Simulation summary

Calculations on ScAlSi2 [P-3m1] (keeping the LaAlSi2 lattice) with GGA-PBEsol yield an average nearest-neighbour interatomic distance of 2.602 angstrom and an average distance from the Sc site to its 12 nearest neighbors of 3.208 angstrom.
Calculations on ordered SnSe0.5Te0.5 [Pmn2_1] (+2.4% uniaxial strain parallel to [100]) with HSE yield a calculated Eg of 0.88 eV.
With HSE, we obtain for ZrCu2Si [P6_3/mmc] (remark: doubtful: it includes the strain energy of another functional's geometry) an E_form of -0.39 eV atom⁻¹.
With GGA-PBEsol, we obtain for Ir8Ni [I4/mmm] (-0.75% uniaxial strain along [100]) a mean density of states in a window of roughly ±0.2 eV centred on EF of 1.056 states/eV per atom, a strain energy of 1.340 meV atom⁻¹ and a uniaxial stress σ (positive in tension) of -4.279 GPa.
Calculations on Ti4MnMoNi2 [P4/mmm] with SevenNet-l3i5 (machine-learned potential) yield an E_form of -0.37 eV atom⁻¹.
Calculations on Ta2VO6 [P4_2/mnm] ((100) biaxial strain, ε = +2%) with GGA-PBEsol (remark: not the ground state) yield a magnetic moment of 0.33 μ_B/atom.
Calculations on AgBiF4 [Pmn2_1] with r²SCAN yield a CBM effective mass of 0.61 m0.
Calculations on TiZnIn2 [P4/mmm] with r²SCAN yield a B0 of 94 GPa.
Calculations on Hf2Nb7C6 [P1] with GGA-PBEsol yield an E_form of -0.69 eV atom⁻¹.
With DFT-LDA, we obtain for AuPF6 [C2/c] a CBM effective mass of 0.86 m0.
With r²SCAN, we obtain for MgBeCd4S6 [Cm] an E_form of -0.99 eV atom⁻¹.
With MS0, we obtain for InBi [P4/nmm] a cell volume per atom of 29.9 Å^3/atom. In experiments on it, the volume is 29.88 Å³/atom (diffraction).
Calculations on ErTiSi [P4/nmm] (+2.4% biaxial strain in the (110) plane) with r²SCAN (remark: doubtful: the cell isn't fully relaxed) yield a mean density of states in a window of roughly ±0.2 eV centred on EF of 1.478 states/eV per atom, a spin polarisation of the electronic states near the Fermi level of -52.12 %, a max. atomic spin moment ms of 2.998 Bohr magnetons, a strain energy of -109.7 meV atom⁻¹ and a mean in-plane stress σ∥ (positive = tensile) of 5.184 GPa. As measured, unstrained ErTiSi (P4/nmm) has an ordered moment of 8.4 μB (for Er, 2 K, neutron powder diffraction).
With GGA-PBEsol, we obtain for Cd2TaN3 [C2/m] a lowest ω_opt(Γ) (< 0 if imaginary) of -99.78 cm⁻¹.
With PET-MAD-S 1.6 (machine-learned potential), we obtain for LaRu2GeSi [I4mm] a lowest ω_opt(Γ) (< 0 if imaginary) of 91.34 cm⁻¹.
With r2SCAN+SOC, we obtain for Ba4Zn6TlGaSn8 [I-42m] a mean density of states in a window of roughly ±0.4 eV centred on EF of 0.257 states/eV per atom.
Calculations on MoO3-II [P2_1/m] ((001) biaxial strain, ε = -0.5%) with r2SCAN+rVV10 yield a cell volume per atom of 12.3 Å^3/atom. In the lab, unstrained MoO3 (Pnma) shows a volume of 12.68 Å³/atom (diffraction).
Calculations on C8H6IN [P-1] with rVV10 yield an E_form of -0.05 eV atom⁻¹.
With HSE, we obtain for Li3GaN2 [Ia-3] (-2% biaxial strain in the (110) plane) a calculated Eg of 3.72 eV. In experiments on unstrained Li3GaN2 (cubic, Ia-3), the band gap is 4.15 eV.
With DFT-LDA, we obtain for Cd3Y4Fe2 [P2/m] (keeping the Mg3Y4Fe2 lattice) a magnetic moment of 0.30 μ_B/atom.
With rVV10, we obtain for γ-glycine (C2H5NO2) (at a pressure of 4 GPa) a calculated min. direct gap of 4.821 eV. Experiment gives C2H5NO2 (P31) at ambient pressure an optical gap of 4.86 eV (UV-vis transmission).
With PBEsol+SOC, we obtain for WCo5 [Cmmm] a magnetic moment of 0.75 μ_B/atom.
With r²SCAN, we obtain for Ta4MgC2As [P-6m2] a B0 of 156 GPa.
With SG4, we obtain for Ag4SO5 [I4/m] a mean density of states in a window of roughly ±0.2 eV centred on EF of 0.505 states/eV per atom.
With PBEsol+SOC, we obtain for HfCo4Zn2Ge [P4/mmm] a calculated Eg of 0.00 eV.
With DFT-LDA, we obtain for Pt2Zr2O [P4/mmm] an E_form of -1.38 eV atom⁻¹.
Calculations on Ag3VSe4 [P-42m] with GGA-PBEsol yield a total-energy difference E − E(ordered P-43m) of 37.80 meV atom⁻¹.
Calculations on Sc3Cd2In [P4/mmm] (-1.2% biaxial strain in the (100) plane) with BEEF-vdW yield a mean density of states in a window of roughly ±0.2 eV centred on EF of 1.052 states/eV per atom, a strain energy of 0.996 meV atom⁻¹ and a mean in-plane stress σ∥ (positive = tensile) of -0.553 GPa.
With HSE12s, we obtain for Mg3Cd3Se2Te4 [P3m1] a calculated min. direct gap of 1.834 eV.
With GGA-PBEsol, we obtain for Mg5Ag6Cd [Immm] a B0 of 77 GPa.
With GGA-PBEsol, we obtain for wurtzite ZnSe [P6_3mc] (+3% uniaxial strain parallel to [11-20]) a CBM effective mass of 0.09 m0. In the lab, unstrained ZnSe (zincblende) shows an electron mass of 0.17 m_e (density-of-states).
Calculations on Al2B2NAs3 [Amm2] with optB88-vdW yield an E_form of -0.05 eV atom⁻¹.